DFT results

r²SCAN gives MgV2O5 (space group Cmcm, #63) a largest spin moment on one atom of 1.040 μB.
MACE-MPA-0 (machine-learned potential) gives Pt2AgIn (space group P4/mmm, #123) (remark: without LO-TO splitting) a highest zone-center phonon frequency of 161 cm-1.
SevenNet-l3i5 (machine-learned potential) predicts that Cs2AgAlH6 (space group Fm-3m, #225) has a formation energy of -0.02 eV/atom.
Measurements on unstrained KCoF3 (Pm-3m) find a volume of 13.49 Å³/atom (diffraction). PBEsol gives KCoF3 (space group P4/mmm) (-2% uniaxial strain along [100]) a volume of 12.9 Å³/atom.
PBE gives BaSnTi2O6 (space group Pmm2, #25) a theoretical band gap of 1.77 eV.
PBE predicts that ScAlN2 (space group P4/mmm, #123) (ε_biax = -0.8% in the (110) plane) (remark: without LO-TO splitting) has a highest zone-center phonon frequency of 632 cm-1.
PET-MAD-S 1.6 (machine-learned potential) gives Zn6S2Se3Te (space group P3m1, #156) a bulk modulus of 62 GPa.
When AgGaS2 (I-42d) is measured, the band gap is 2.73 eV. HSE06@PBE gives tetragonal silver gallium disulfide (I-42d symmetry prior to optimization) a theoretical smallest direct gap of 2.019 eV.
MACE-MPA-0 (machine-learned potential) gives TaCo2Al (space group P4/mmm) (remark: without LO-TO splitting) a highest zone-center phonon frequency of 311 cm-1.
PBEsol gives GaAl2PAs2 (space group Cm, #8) a density of 3.834 g/cm³, a mean distance to the nearest neighbour of 2.396 Å, a lattice constant a of 13.14 Å, a lattice constant b of 3.963 Å, a lattice constant c of 5.599 Å and a β of the conventional cell of 115.2 °.
In the lab, unstrained InGaP2 (alloy, F-43m) shows a highest zone-centre phonon of 372 cm⁻¹ (infrared transmission). GFN1-xTB (tight binding) gives CuPt-type InGaP2 ((0001)-plane biaxial strain: +2%, cell clamped out of plane) (remark: without LO-TO splitting) a highest zone-center phonon frequency of 325 cm-1.
PBEsol predicts that Sr2Zn3As2O2 (space group I4/mmm, #139) has a formation energy of -1.34 eV/atom.